L12 Fe3Ga (space group Pm-3m), +1.5% shear strain between [001] and [110] | DFT (PBEsol) | lowest optical phonon frequency at Γ (imaginary shown as negative) 193.1 cm-1
LaPdSb (space group F-43m) | PET-OMAD-S (machine-learned potential) | average volume per atom 25.8 Å³/atom
Ba2PtH4 (space group I4/mmm) | mBEEF | heat of formation -0.66 eV/atom
HfIr2In (space group I4/mmm) | hybrid DFT (HSE06) | average volume per atom 16.8 Å³/atom
Cd3HgS2Se2 (space group P3m1) | DFT (PBEsol) | average volume per atom 26.6 Å³/atom
GeV2S4Se2 (space group P-3m1) | hybrid DFT (HSE06) | magnetization M 0.22 μB/atom
HfPd2Al (space group P63/mmc) | hybrid DFT (HSE06) (remark: doubtful: it includes the strain energy of another functional's geometry) | heat of formation -0.98 eV/atom
CdAl4P4Se (space group R3m) | MACE-MPA-0 (machine-learned potential) | polycrystalline shear modulus in the Voigt-Reuss-Hill approximation 34.38 GPa | VRH Young's modulus 90.55 GPa | elastic stiffness constant C11 140.1 GPa | elastic stiffness constant C12 57.96 GPa | elastic stiffness constant C13 49.44 GPa | elastic stiffness constant C33 148.6 GPa
cobalt triantimonide skutterudite | r²SCAN+rVV10 | average volume per atom 22.9 Å³/atom; vs experimental value: volume = 23.69 Å³/atom (diffraction)
BaCaAg2Sn2 (space group C2) | DFT (r2SCAN) | lattice constant a 9.339 Å | lattice constant b 8.464 Å | unit-cell parameter c 4.922 Å | mass density 6.330 g cm⁻³ | average nearest-neighbor distance 3.005 Å | average distance between Ba and its 12 nearest neighbours 3.513 Å
SiP (space group R-3m), at 4.5 GPa | SevenNet-l3i5+D3(BJ) (machine-learned potential) (remark: without LO-TO splitting) | maximum zone-center phonon frequency (no LO-TO splitting) 527 cm-1; vs experimental value: SiP (Cmc21) at ambient pressure: highest zone-centre phonon = 554 cm⁻¹ (polarised Raman)
ScInO (space group R-3m) | DFT (r2SCAN) | average volume per atom 17.6 Å³/atom
HfTi3N2 (space group Imma) | optB88-vdW | average volume per atom 13.2 Å³/atom
CoSiN2 (space group P63/mmc) | vdW-DF2 | lowest optical phonon frequency at Γ (imaginary shown as negative) 96.58 cm-1
Lu4SiGe3O14 (space group R-3m) | DFT-LDA | electron effective mass m* 0.35 m_0
CaCu2Al (space group R-3m) | DFT (PBEsol) | average volume per atom 18.8 Å³/atom